Calculated properties

| Compound | Space group | System | measured | Method | Remark | Result |
|---|---|---|---|---|---|---|
| ilmenite TiFeO3 | R-3 | (0001) surface, 9.2 Å film | - | HSEsol | - | maximum local spin moment 3.466 μB |
| TiVSi4 | #22 | (110)-oriented surface, d_slab = 6.1 Å | - | PBE | - | E_vac − EF 4.22 eV |
| InAlPAs | #6 | - | - | SevenNet-l3i5 (machine-learned potential) | - | V/N 24.9 Å3/atom |
| TiSe2 | - | Sb substituting for Ti in a sheet, under +3% of biaxial strain in its plane, 8.33% Sb | - | PBEsol | - | electronic DOS in a window of about ±0.4 eV centered on the Fermi energy 0.268 states/eV per atom |
| GeBi2Te4 | #160 | nanosheet, 1 monolayer | - | r2SCAN | doubtful: it includes the strain energy of another functional's geometry | formation enthalpy -0.16 eV per atom |
| vacancy-ordered double perovskite caesium hexachloromolybdate(IV) | - | neutral chlorine interstitial (Cl_i), vs. pure elements, 36 atoms/cell | - | MACE-MPA-0 (machine-learned potential) | - | formation enthalpy 0.66 eV |
| NbSe2 (niobium(IV) selenide) | #194 | nanosheet, 1 monolayer | - | LDA | doubtful: it includes the strain energy of another functional's geometry | formation enthalpy -0.83 eV per atom |
| ordered Sc0.75In0.25N | #12 | - | - | PET-MAD-S 1.6 (machine-learned potential) | - | V/N 11.6 Å3/atom |
| Sc2GeHfO7 | Cm | (010) surface, 13.2 Å film | - | r2SCAN+rVV10 | - | CBM depth below vacuum 2.51 eV |
| NiWO4 | P2/c | (001) surface, 7.4 Å film | - | revPBE | - | CBM depth below vacuum 6.37 eV |
| HfNbCN | #160 | neutral hafnium antisite on the niobium site (Hf_Nb), 28 atoms/cell | - | PBEsol | - | electronic DOS in a window of about ±0.4 eV centered on the Fermi energy 0.291 states/eV per atom |
| GaAl2SbAs2 | #119 | (100)-oriented surface, d_slab = 4.2 Å | - | HSE06@PBE | - | CBM depth below vacuum 3.56 eV |
| HfPt2SSe5 | #8 | nanosheet, 1 monolayer | - | HSE06@PBE | - | theoretical Eg^dir 1.730 eV |
| L12 Pd3Au | #221 | - | - | PBEsol | - | incompressibility 192 GPa |
| GaAl2As3 | #71 | (001)-oriented surface, d_slab = 11.2 Å | - | PBEsol | - | E_vac − EF 4.72 eV |
| ordered Sc0.6In0.4N | #12 | neutral nitrogen vacancy (V_N) (next to 4 In and 2 Sc), vs. pure elements, 30 atoms/cell | - | optB88-vdW | doubtful: it includes the strain energy of another functional's geometry | formation enthalpy 2.22 eV |
| rutile ruthenia | - | neutral oxygen interstitial (O_i), 24-atom host supercell, Ru-rich regime | - | PBE | doubtful: it includes the strain energy of another functional's geometry | formation enthalpy 4.97 eV |
| zinc blende ZnTe | - | - | volume = 28.22 Å³/atom (diffraction) | LDA | - | V/N 27.8 Å3/atom |
| Fe2PtNi9 | #164 | - | - | PBE | - | electronic DOS in a window of about ±0.4 eV centered on the Fermi energy 1.084 states/eV per atom; spin polarization near the Fermi level -57.04 %; maximum local spin moment 2.930 μB |
| ordered W0.5Mo0.5Te2 | #11 | tellurium-site antimony (Sb_Te) (site 1 of 4), x_Sb = 12.5% | - | PBE+rVV10L | - | electronic DOS in a window of about ±0.4 eV centered on the Fermi energy 0.338 states/eV per atom |
| Co9Cu | #38 | (010)-oriented surface, d_slab = 6.3 Å | - | PBE | - | net magnetization 1.62 Bohr magnetons per atom |
| W2AlN | P63/mmc | (10-10) surface, 12.3 Å film | - | r2SCAN | - | E_vac − EF 4.49 eV |
| SnGeSiN4 | #6 | germanium-site bismuth (Bi_Ge) (site 2 of 2), 1 out of 4 | - | r2SCAN | doubtful: it includes the strain energy of another functional's geometry | substitutional energy 3.32 eV |
| wurtzite indium monophosphide | #186 | (10-10)-oriented surface, d_slab = 14.3 Å | InP (F-43m): ionisation energy = 5.7 eV (photoemission threshold) | HSE06@PBE | - | VBM depth below vacuum 5.48 eV |